First-principles data

| crystal | symmetry | theory | remark | bulk/shear modulus ratio | compressional wave velocity [km s⁻¹] | transverse speed of sound [km s⁻¹] | Debye velocity [km s⁻¹] | Debye temperature θD [K] | κph,min [W m⁻¹ K⁻¹] | lab value |
|---|---|---|---|---|---|---|---|---|---|---|
| CrPSe3S | C2/m | r2SCAN+rVV10 | - | 1.63 | 3.55 | 2.06 | 2.29 | 240 | 0.53 | - |
| Hf6NbSn2 | P-62m | r2SCAN | metallic, and in good metals electrons carry most of the heat | 2.20 | 3.92 | 2.08 | 2.33 | 247 | 0.57 | - |
| Rh6CuZn5 | Immm | r2SCAN | metallic, and in good metals electrons carry most of the heat | 2.54 | 5.34 | 2.71 | 3.04 | 383 | 1.1 | - |
| CaMgIr2Ga2 | P-3m1 | r2SCAN | metallic, and in good metals electrons carry most of the heat | 1.88 | 4.14 | 2.31 | 2.57 | 291 | 0.70 | - |
| Sc3Se4 | R-3m | r2SCAN+rVV10 | metallic, and in good metals electrons carry most of the heat | 1.98 | 3.91 | 2.15 | 2.40 | 251 | 0.56 | - |
| CrNi2Pt | I-4m2 | r2SCAN | metallic, and in good metals electrons carry most of the heat | 1.90 | 5.25 | 2.92 | 3.25 | 419 | 1.2 | - |
| Ba4OBr6 | P63mc | r2SCAN+rVV10 | - | 2.50 | 3.16 | 1.61 | 1.81 | 168 | 0.35 | - |
| Y3Sc7 | C2/m | r2SCAN | metallic, and in good metals electrons carry most of the heat | 1.68 | 4.98 | 2.87 | 3.19 | 313 | 0.65 | - |
| Cr6GaAl | Pm-3 | r2SCAN | metallic, and in good metals electrons carry most of the heat | 1.27 | 5.60 | 3.47 | 3.83 | 468 | 1.2 | - |
| Hg3BeSe4 | I-42m | r2SCAN+rVV10 | - | 3.18 | 3.33 | 1.57 | 1.76 | 179 | 0.42 | - |
| Co3Ni | C2/m | r2SCAN | metallic, and in good metals electrons carry most of the heat | 2.83 | 5.92 | 2.90 | 3.26 | 440 | 1.3 | - |
| La2B3Br | P-6m2 | r2SCAN | metallic, and in good metals electrons carry most of the heat | 1.49 | 4.96 | 2.95 | 3.27 | 364 | 0.85 | - |
| tin diselenide (SnSe2) | R-3m | r2SCAN+rVV10 | - | 1.69 | 3.11 | 1.79 | 1.98 | 198 | 0.42 | SnSe2 (1T, CdI2-type, P-3m1): Debye temperature = 180 K (powder, calorimetric, low-temperature heat capacity) |
| Sc4GaGeN | Cmcm | r2SCAN | metallic, and in good metals electrons carry most of the heat | 1.50 | 6.61 | 3.92 | 4.34 | 489 | 1.2 | - |
| MgScHf2N4 | Imma | r2SCAN | metallic, and in good metals electrons carry most of the heat | 1.31 | 7.13 | 4.39 | 4.84 | 642 | 1.8 | - |
| CuCd2GaS4 | Cm | r2SCAN | - | 2.85 | 4.52 | 2.21 | 2.48 | 264 | 0.64 | - |
| K4BaGe3O9 | C2 | r2SCAN | - | 2.03 | 4.74 | 2.58 | 2.88 | 332 | 0.82 | - |
| YbRh2Ge2 | I4/mmm | r2SCAN | metallic, and in good metals electrons carry most of the heat | 1.92 | 4.65 | 2.58 | 2.87 | 329 | 0.81 | - |
| Co5Ge7 | I4mm | r2SCAN | metallic, and in good metals electrons carry most of the heat | 1.72 | 5.96 | 3.41 | 3.79 | 472 | 1.2 | - |
| PdPtGe2 | Pmn2_1 | r2SCAN | metallic, and in good metals electrons carry most of the heat | 2.49 | 4.47 | 2.29 | 2.56 | 301 | 0.78 | - |
| NdCoGe2 | Cmcm | r2SCAN | metallic, and in good metals electrons carry most of the heat | 1.88 | 4.65 | 2.60 | 2.89 | 325 | 0.78 | - |
| Y6AsP2S3 | C2/m | r2SCAN | metallic, and in good metals electrons carry most of the heat | 1.48 | 6.03 | 3.59 | 3.98 | 420 | 0.93 | - |
| MnCuZn6 | P4/mmm | r2SCAN | metallic, and in good metals electrons carry most of the heat | 2.72 | 4.48 | 2.23 | 2.50 | 313 | 0.88 | - |
| ScRu5Al4 | P4/mmm | r2SCAN | metallic, and in good metals electrons carry most of the heat | 2.24 | 6.38 | 3.38 | 3.77 | 468 | 1.3 | - |